DFT-PBEsol gives the Ti2Mo3(11-20) surface (R-3m) (13.2 Å film) a surface energy of 2.62 J/m2. r²SCAN+rVV10 predicts that RhCo2Pt (I-4m2) has a calculated band gap of 0.00 eV. DFT-HSE06 gives a thin film exposing the (001) face of ZrIr2Si (about 10 Å thick (on the ordered crystal's own axes)) a density of states within about 0.2 eV of the Fermi level of 0.458 states/eV per atom. r²SCAN+rVV10 gives neutral interstitial S (S_i) in chromium thiochloride (CrSCl) (Pmmn) (24-atom cell) a net spin moment of the cell of 24 μB and a largest spin moment on one atom of 2.875 μB. DFT-PBEsol predicts that BaYCu2Ge2 (P-3m1) has a density of states within about 0.4 eV of the Fermi level of 0.410 states/eV per atom. DFT-PBEsol predicts that the NiCu8(0 0 1) surface (I4/mmm) (5.3 Å film) has a surface energy of 1.96 J/m2. DFT-HSE06 gives Mg13Mn (C2/m) (remark: not the ground state) a calculated band gap of 0.00 eV. HSE12s+SOC predicts that a (11-20) film of CaLa2P (about 8 Å thick (on the ordered crystal's own axes), with Mg for the outermost Ca) (remark: doubtful: this k-mesh is coarse for a metal) has a work function of 2.75 eV. DFT-PBEsol predicts that a thin film exposing the (11-20) face of CsReCl6 (about 14 Å thick (on the ordered crystal's own axes), with F for the outermost Cl) has a mean distance to the nearest neighbour of 2.390 Å, a height between the outermost atoms of 12.25 Å and a distance from a replaced site to the nearest atom of the rest of the film of 1.893 Å. DFT-HSE06 predicts that the RuCo3(11-20) surface (P-6m2) (6.4 Å film) has a density of states within about 0.2 eV of the Fermi level of 0.338 states/eV per atom, a spin polarisation near the Fermi level of -37.19 % and a largest spin moment on one atom of 2.155 μB. DFT-PBEsol predicts that SrPdAgAs2 (P4/nmm) has a lowest optical phonon at the zone centre (negative if imaginary) of 54.94 cm⁻¹. WC+SOC predicts that Ga2AlPAs2 (Imm2) has a hole mass (harmonic mean over directions) of 0.167 m_e. DFT-HSE06 predicts that TaPt3 (Pmmn) has a calculated band gap of 0.00 eV. SevenNet-l3i5 (machine-learned potential) predicts that rock-salt PbTe (Fm-3m) has a volume of 35.4 Å³/atom. Experimentally, it has a volume of 33.90 Å³/atom (diffraction). DFT-HSE06 gives Ga3Al10Zn2P6As9 (Cm) (far pair) (remark: doubtful: it includes the strain energy of another functional's geometry) an interaction energy of the pair (negative for attraction) of -0.090 eV. DFT-r2SCAN gives Ta4WRu (P4/mmm) a lattice constant a of 3.203 Å, a lattice constant c of 9.833 Å, a density of 16.61 g/cm³, a mean distance to the nearest neighbour of 2.767 Å and a shortest distance between two atoms of 2.760 Å.